Nb<sub>2</sub>Co<sub>4</sub>Pt<sub>3</sub> in P-3m1 by PBEsol+DMFT => largest lasting moment of a d shell in the paramagnet 1.005 μB, largest instantaneous moment of a d shell 1.738 μB, mass enhancement of the quasiparticles 2.140
V<sub>5</sub>Ge<sub>3</sub> in P6<sub>3</sub>/mcm, +2% uniaxial strain along [1-100], other dimensions held by DFT (r2SCAN) (remark: doubtful) => net magnetic moment 0.31 μB/atom
CsZn2I5 in C2 by GAM => shear modulus (Hill average) 3.34 GPa, Young's modulus (Hill average) 8.77 GPa, Poisson's ratio (Hill average) 0.312, longitudinal speed of sound in a polycrystal 1.747 km/s, transverse speed of sound in a polycrystal 0.914 km/s
AlCo in Pnma by DFT (PBEsol) => elastic Debye temperature 419.7 K; vs measured: AlCo (Pm-3m): Debye temperature = 630 K (calorimetric, adiabatic low-temperature calorimetry)
Ti<sub>3</sub>Cu<sub>5</sub>Al<sub>2</sub> in P4/mmm by DFT (PBEsol) => formation energy -0.17 eV/atom
ordered CdS<sub>0.25</sub>Se<sub>0.5</sub>Te<sub>0.25</sub> in P-4m2, -1% uniaxial strain along [001] by PET-OMAD-S+D3(BJ) (machine-learned potential) => volume 27.7 Å³/atom
Mo4Ir3Ni3 in P3m1 by DFT (r2SCAN) => net magnetic moment 0.23 μB/atom
YRh<sub>2</sub>Si<sub>2</sub> in I4/mmm by DFT (PBEsol) => density 7.300 g/cm³, mean distance to the nearest neighbour 2.517 Å, lattice constant a 4.010 Å, lattice constant c 9.927 Å, mean distance from the Y site to its 16 nearest neighbours 3.136 Å; vs measured: a = 4.018, c = 9.897 Å (powder, X-ray diffraction)
PdRuF<sub>6</sub> in P-3 by optPBE-vdW (remark: doubtful: it includes the strain energy of another functional's geometry) => formation energy -1.58 eV/atom
InGa4P2As3 in Imm2, -3% uniaxial strain along [010], other dimensions held by DFT (r2SCAN) => calculated smallest direct gap 1.250 eV
orthorhombic TaNi<sub>3</sub>, +1% uniaxial strain along [100] by DFT (PBEsol) => volume 11.9 Å³/atom; vs measured: unstrained TaNi3 (Pmmn): volume = 12.34 Å³/atom (diffraction)
hexagonal Ga2S3 in P61 by DFT (r2SCAN) => hole mass (harmonic mean over directions) 0.990 m_e
Mo<sub>3</sub>Mn<sub>5</sub> in P4/mmm by PET-OMat-S (machine-learned potential) => volume 13.0 Å³/atom
FePd<sub>8</sub> in I4/mmm, spins alternating (001) planes by DFT (r2SCAN) => lattice constant a 8.281 Å, lattice constant c 3.864 Å, density 11.37 g/cm³, mean distance to the nearest neighbour 2.715 Å
Au<sub>5</sub>GaP in P4/mmm by MACE-MPA-0 (machine-learned potential) => lowest optical phonon at the zone centre (negative if imaginary) 23.69 cm⁻¹
Pb<sub>2</sub>MgSSe<sub>2</sub> in I4mm by PET-OMAD-S (machine-learned potential) => lowest optical phonon at the zone centre (negative if imaginary) 24.95 cm⁻¹
Ru5Al6 in Immm by PET-OMat-S (machine-learned potential) => lowest optical phonon at the zone centre (negative if imaginary) 105.8 cm⁻¹
ordered MoOI<sub>0.5</sub>Cl<sub>3.5</sub> in P1, at 0.5 GPa by hybrid DFT (HSE06) => calculated band gap 1.23 eV
Nb<sub>5</sub>MoC<sub>3</sub>N<sub>3</sub> in P3m1 by PET-OMat-S (machine-learned potential) => lowest optical phonon at the zone centre (negative if imaginary) 78.83 cm⁻¹
Ni<sub>2</sub>In in Pnma, +0.5% uniaxial strain along [001] by DFT (PBEsol) => volume 13.4 Å³/atom; vs measured: unstrained Ni2In (P63/mmc): volume = 12.97 Å³/atom (diffraction)
WTi<sub>2</sub>SiC<sub>4</sub> in P3m1 by PET-OMat-S (machine-learned potential) => elastic constant C44 47.46 GPa, Poisson's ratio (Hill average) 0.349, longitudinal speed of sound in a polycrystal 6.662 km/s, transverse speed of sound in a polycrystal 3.209 km/s, elastic Debye temperature 462.3 K
In<sub>3</sub>B<sub>2</sub>PAs<sub>4</sub> in Imm2 by DFT (r2SCAN) => formation energy 0.04 eV/atom
Cr<sub>6</sub>GaP in Pm-3 by hybrid DFT (HSE06) (remark: without LO-TO splitting) => highest zone-center phonon frequency 376 cm-1
MoPt<sub>2</sub>S<sub>6</sub> in C2/m, on the lattice of MoPt2Se6 by hybrid DFT (HSE06) => net magnetic moment 0.22 μB/atom
Sr<sub>4</sub>Co<sub>5</sub>Pd<sub>3</sub>Sn<sub>2</sub>Ge<sub>6</sub> in Fmm2 by DFT (r2SCAN) => density of states within about 0.4 eV of the Fermi level 0.536 states/eV per atom, spin polarisation near the Fermi level -18.65 %, largest spin moment on one atom 1.708 μB
MgTiFe<sub>4</sub> in F-43m, -0.5% uniaxial strain along [111] by DFT (PBEsol) (remark: doubtful) => net magnetic moment 0.88 μB/atom
molybdenum diarsenide in C2/m, +2% biaxial strain in the (010) plane by hybrid DFT (HSE06) => calculated band gap 0.00 eV; vs measured: unstrained MoAs2 (C2/m): band gap = 0 eV (a metal, no gap)
MgGaB<sub>4</sub> in P6/mmm by mBEEF => formation energy 0.09 eV/atom
LaHgPb in P6<sub>3</sub>mc by DFT (PBEsol) => bulk modulus 55 GPa
ZrFeCo<sub>4</sub> in F-43m, -1.2% biaxial strain in the (001) plane by DFT (LDA) => net magnetic moment 1.13 μB/atom
IrPtNi4Si6 in Pmm2 by DFT (r2SCAN) => density of states within about 0.4 eV of the Fermi level 0.227 states/eV per atom
ScICl in P1, -1.5% biaxial strain in the (001) plane by r²SCAN+D3(BJ) => volume 28.6 Å³/atom